Simulation summary

compound & symmetry & system & theory & remark & result & experimental value \\
\hline
ZrSi3C2Ge2 & P3m1 & at 4 GPa & DFT (PBE) & - & unit-cell edge length a 3.102 Å; c lattice constant 14.07 Å; ρ 4.882 g cm⁻³; average nearest-neighbor distance ⟨dNN⟩ 2.131 Å; avg. NN distance at the Zr site (4 neighbors) 2.795 Å & - \\
ordered W0.5Mo0.5S2 & P-6m2, no. 187 & uniaxial strain ε = +2% along [11-20] & DFT (PBE) & - & harmonic mean of the directional hole effective masses 0.639 m_e & - \\
Hg7S5Se2 & R3m, no. 160 & - & DFT (PBEsol) & - & cell volume per atom 26.5 Å³ per atom & - \\
CdSbScS4 & I-4, no. 82 & - & DFT (PBE) & - & average electron effective mass 0.60 m_e & - \\
SmAuSi & P4/nmm & - & MACE-MPA-0 (machine-learned potential) & without LO-TO splitting & ω_max(Γ) 244 1/cm & - \\
W3ZrSi2Ge2 & Pmm2, no. 25 & - & r2SCAN meta-GGA & - & density of states within about 0.2 eV of the Fermi energy 0.409 states/eV per atom & - \\
ordered Hf0.75Ti0.25O2 & I-42m, no. 121 & - & DFT (PBE) & - & cell volume per atom 11.1 Å³ per atom & - \\
TlTe (thallium monotelluride) & I4/mcm, no. 140 & ε_biax = +2% in the (100) plane, all other strains zero & r2SCAN meta-GGA & doubtful & density of states within about 0.4 eV of the Fermi energy 0.253 states/eV per atom & - \\
In3Ga3N2As4 & Pm & - & DFT (PBEsol) & - & ΔEf -0.09 eV per atom & - \\
stannite-type copper cadmium tin selenide & - & ε_biax = -2.4% in the (001) plane, all other strains zero & HSE06 hybrid DFT & - & calculated band gap Eg 0.71 eV & unstrained Cu2CdSnSe4 (I-42m): band gap = 0.89 eV \\
ordered In0.2Ga0.4Al0.4P & Imm2, no. 44 & - & TPSS & doubtful: it includes the strain energy of another functional's geometry & ΔEf -0.45 eV per atom & - \\
B2 AlPd & - & - & DFT-LDA & - & density of states within about 0.2 eV of the Fermi energy 0.316 states/eV per atom; average band velocity magnitude at EF 9.928 10⁵ m/s & - \\
ordered Ga0.5Al0.5Bi & P-4m2, no. 115 & - & LAK & - & cell volume per atom 34.7 Å³ per atom & - \\
ordered Ga0.5Al0.5N & P3m1, no. 156 & +0.5% isotropic strain within the (0001) plane & CHGNet 0.3.0 (machine-learned potential) & - & cell volume per atom 11.2 Å³ per atom & - \\
ordered W0.5Mo0.5SSe & P-6m2, no. 187 & ε_biax = -4.5% in the (0001) plane, all other strains zero & DFT-LDA & - & energy difference ΔE with respect to the unstrained lattice 72.81 meV/atom; average in-plane stress (tensile positive) -15.40 GPa & - \\
BN & P-6m2 & -1.5% uniaxial strain along [11-20] & GFN1-xTB (tight binding) & - & cell volume per atom 9.2 Å³ per atom & unstrained BN (F-43m): volume = 5.91 Å³/atom (diffraction) \\
VSnS2Se2 & P3m1 & -0.8% biaxial strain in the (0001) plane & PBE+D3(BJ) & - & unit-cell edge length a 3.526 Å; c lattice constant 11.63 Å; ρ 5.192 g cm⁻³; average nearest-neighbor distance ⟨dNN⟩ 2.514 Å; smallest first-neighbour distance of selenium 2.554 Å; maximum first-shell Se–neighbour separation r_max 2.647 Å & - \\
BiFeNb & F-43m, no. 216 & using the NbFeSb cell parameters & PET-OMat-S (machine-learned potential) & - & G_Hill 76.35 GPa; Young's modulus E in the Hill approximation 203.2 GPa; elastic stiffness constant C11 362.3 GPa; elastic stiffness constant C12 118.7 GPa; elastic stiffness constant C44 55.35 GPa; Voigt-Reuss-Hill Poisson ratio ν_VRH 0.331 & - \\
CaCeFe2O6 & R32 & at 4 GPa & DFT (PBEsol) & doubtful & density of states within about 0.2 eV of the Fermi energy 0.824 states/eV per atom; spin polarization around the Fermi energy -66.95 % & - \\
CuW & R-3m, no. 166 & -0.75% isotropic strain within the (0001) plane & DFT (PBEsol) & - & unit-cell edge length a 2.658 Å; c lattice constant 13.52 Å; ρ 14.91 g cm⁻³; average nearest-neighbor distance ⟨dNN⟩ 2.658 Å; smallest first-neighbour distance of copper 2.658 Å; maximum first-shell Cu–neighbour separation r_max 2.726 Å & - \\
TaGaSe4 & P2/m, no. 10 & uniaxial strain ε = -1.5% along [001] & PBE+D3(BJ) & - & calculated band gap Eg 0.00 eV & - \\
antifluorite rubidium sulfide & Fm-3m, no. 225 & - & HSE06@PBE & - & calculated band gap Eg 2.89 eV & - \\
ZnGeN2 (zinc germanium nitride) & P3m1, no. 156 & under uniaxial strain of +2.4% in the [11-20] direction, other dimensions fixed & B3LYP & doubtful: the step to a band edge, which was taken from another method's bands, may not hold here & calculated band gap Eg 0.51 eV & unstrained ZnGeN2 (Pna21): band gap = 3.4 eV (direct) \\
Pb3ZrTi2O9 & Cmmm & - & DFT (PBEsol) & - & cell volume per atom 12.8 Å³ per atom & - \\